Ni2CoSi6 (space group I4/mmm, #139), -1% biaxial strain in the (110) plane; PBE; unit-cell parameter a 3.826 Å; lattice constant c 15.98 Å; D_calc 4.896 g/cc; mean nearest-neighbour distance 2.318 Å; d_min(Ni–first shell) 2.322 Å; distance from Ni to its farthest first-shell neighbor 2.356 Å
anatase-type SnO2; GW (G₀W₀@PBE); theoretical min. direct gap 3.935 eV [experimental value: SnO2 (P42/mnm): band gap = 3.6 eV (300 K, optical)]
Li2Ca (space group I4/mmm, #139); PET-OMat-S (machine-learned potential); average volume per atom 27.2 Å3/atom [experimental value: Li2Ca (Fd-3m): volume = 28.94 Å³/atom (diffraction)]
AlY2InN4 (space group P3m1, #156), +0.5% biaxial strain in the (0001) plane; PBEsol (remark: doubtful); hole effective mass (harmonic mean over directions) 1.868 mₑ
beta-SiBr4, +1.5% uniaxial strain along [001]; rev-vdW-DF2; average volume per atom 33.0 Å3/atom [experimental value: unstrained SiBr4 (P21/c): volume = 33.91 Å³/atom (147 K, diffraction)]
Ca4CCl4 (space group I4/mmm, #139); r2SCAN; enthalpy of formation -1.77 eV/atom
ordered Hf0.25Ti0.75O2 (space group C222, #21); GFN1-xTB (tight binding) (remark: doubtful); hole effective mass (harmonic mean over directions) 3.727 mₑ
PtTi3Si4 (space group Pm, #6), +0.5% uniaxial strain along [010]; PBE; average volume per atom 14.9 Å3/atom
K2NiF4-type ZrSr2O4, at 8 GPa; HSE06@PBE; theoretical E_gap 5.19 eV
SnC3 (space group P-6m2); HSE06; theoretical E_gap 0.00 eV
KBiO2 (space group R-3m); PBE+D3(BJ); enthalpy of formation -1.37 eV/atom
PdFe (space group Pm-3m, #221); revPBE (remark: not the ground state); density of states within about 0.2 eV of the Fermi energy 1.369 states/eV per atom; mean magnitude of the group velocity on the Fermi surface 2.828 10⁵ m/s; spin polarization ratio near the Fermi energy -83.29 %; largest local spin magnetic moment μ_spin 3.153 μ_B [experimental value: PdFe (CuAuI type, P4/mmm): ordered moment = 2.85 μB (for Fe)]
NbTiN2 (space group P-6m2, #187), +3% uniaxial strain along [0001]; PBEsol; density of states within about 0.2 eV of the Fermi energy 0.427 states/eV per atom; mean magnitude of the group velocity on the Fermi surface 3.678 10⁵ m/s; energy difference ΔE with respect to the unstrained lattice 15.91 meV per atom; uniaxial tensile stress (negative in compression) 17.32 GPa
ordered Sc0.8Ga0.2N (space group Immm, #71), on the lattice of Sc4InN5; r2SCAN+rVV10; conduction-band effective mass 0.34 mₑ
Rh2LaAs2 (space group P4/nmm, #129), +1.5% biaxial strain in the (001) plane; PBE; density of states within about 0.2 eV of the Fermi energy 0.771 states/eV per atom; energy difference ΔE with respect to the unstrained lattice 4.126 meV per atom; average in-plane normal stress (+ tensile, − compressive) 2.108 GPa
HgZnCd4Se2Te4 (space group P3m1, #156); PBE (remark: doubtful: so small a gap may close between the k-points); theoretical E_gap 0.02 eV